Hartree-Fock predicts that KSe (P63/mmc) has a calculated band gap of 7.70 eV.
rigid-ion Morse (force field) gives hexagonal ordered Mg0.75Zn0.25O (P-6m2, hexagonal) (at 1.5 GPa) a volume of 11.0 Å³ per atom.
DFT-PBEsol predicts that hexagonal NSeTiZr (P-6m2, hexagonal) has a density of states within about 0.2 eV of the Fermi level of 0.422 states/eV per atom, a shear modulus (Hill average) of 106.0 GPa, a Young's modulus (Hill average) of 264.1 GPa, an elastic constant C11 of 289.4 GPa, an elastic constant C12 of 89.53 GPa and an elastic constant C13 of 123.0 GPa.
AM05 predicts that SrLiSb (P-6m2) (remark: doubtful: the gap is so narrow that the bands may be inverted) has a hole mass (harmonic mean over directions) of 0.395 m_e.
RS-DDH predicts that tetragonal MgO3Zn2 (I-4m2, tetragonal) (+1% biaxial strain in the (001) plane) has a calculated smallest direct gap of 3.760 eV. In experiments on MgO3Zn2 (alloy, P63mc), the band gap is 3.99 eV (film, optical transmission).
PET-OMat-S (machine-learned potential) predicts that Ta3WMo2 (P4/mmm) has an elastic constant C44 of 48.46 GPa, a Poisson's ratio (Hill average) of 0.374, a longitudinal speed of sound in a polycrystal of 4.537 km/s, a transverse speed of sound in a polycrystal of 2.033 km/s and an elastic Debye temperature of 265.9 K.
DFT-r2SCAN gives cubic ordered PtAl0.25Ga0.75Ge (P-43m, cubic) (+1% uniaxial strain along [001]) (remark: without LO-TO splitting) a highest zone-center phonon frequency of 275 cm⁻¹.
HSE12s predicts that monoclinic BiI3Mn3 (Pm, monoclinic) (remark: not the ground state; doubtful: it relaxed to a cell whose proportions differ from the given one's by over 8%) has a net magnetic moment of 2.14 μB per atom.
BLYP gives rhombohedral NaSeTeY (R3m, rhombohedral) a calculated smallest direct gap of 2.293 eV.
BEEF-vdW gives tetragonal AlCdGa2La (I-4m2, tetragonal) a density of states within about 0.2 eV of the Fermi level of 0.516 states/eV per atom.
DFT-PBEsol predicts that Ga3AlSb4 (P-43m) (at 8 GPa) has a lowest optical phonon at the zone centre (negative if imaginary) of 24.11 cm⁻¹, a mean lattice thermal conductivity at 300 K of 13.49 W/(m K) and a mean lattice thermal conductivity at 300 K with a single isotope of each element of 13.65 W/(m K).
BEEF-vdW gives monoclinic CdCo2HfZr (C2, monoclinic) a density of states within about 0.4 eV of the Fermi level of 0.940 states/eV per atom.
DFT-PBEsol predicts that CGe2Si2 (Imm2) has a lowest optical phonon at the zone centre (negative if imaginary) of 69.16 cm⁻¹.
DFT-r2SCAN predicts that Mg2Cd2ZnSe5 (Imm2) has a calculated band gap of 1.86 eV.
AM05 predicts that hexagonal N2TeZr2 (P6_3/mmc, hexagonal) (at 10 GPa) has a volume of 15.3 Å³ per atom.
EAM (force field) gives tetragonal Cu3MgTi2 (P4/mmm, tetragonal) (on the lattice of MgTi2Pd3) (remark: doubtful: it relaxed to a cell whose proportions differ from the given one's by over 8%) a lowest optical phonon at the zone centre (negative if imaginary) of 62.59 cm⁻¹.
DFT-r2SCAN predicts that rhombohedral aluminum nitride (R3m, rhombohedral) (remark: without LO-TO splitting) has a highest zone-center phonon frequency of 876 cm⁻¹. Experimentally, AlN (F-43m) has a highest zone-centre phonon of 646 cm⁻¹ (film, infrared spectroscopic ellipsometry).
DFT-HSE06 gives RbLiCl2 (P4/nmm) a volume of 26.5 Å³ per atom.
DFT-HSE06 gives tetragonal Ba4CuZn (P4/mmm, tetragonal) a formation energy of -0.05 eV per atom.
r²SCAN+D3(BJ) gives monoclinic KLu2NbO6 (C2/m, monoclinic) (remark: doubtful: it includes the strain energy of another functional's geometry) a formation energy of -3.30 eV per atom.
DFT-PBEsol gives Ca4NAsTe (Cmcm) (remark: doubtful) a mean electronic relative permittivity of 8.323, a mean lattice thermal conductivity at 300 K of 1.939 W/(m K), a mean lattice thermal conductivity at 300 K with a single isotope of each element of 1.950 W/(m K) and a long-wavelength refractive index (mean over directions) of 2.885.
DFT-PBEsol predicts that tetragonal Au2CaMgSn (I-4m2, tetragonal) has an elastic constant C33 of 116.4 GPa, an elastic constant C44 of 17.03 GPa and a Poisson's ratio (Hill average) of 0.411.
DFT-PBEsol gives tetragonal BNiRh2Y (P4/mmm, tetragonal) a formation energy of -0.72 eV per atom.
MACE-MPA-0 (machine-learned potential) gives RhAuSn2 (P-3m1) an elastic constant C44 of 36.18 GPa, a Poisson's ratio (Hill average) of 0.370, a longitudinal speed of sound in a polycrystal of 3.631 km/s, a transverse speed of sound in a polycrystal of 1.647 km/s and an elastic Debye temperature of 199.6 K.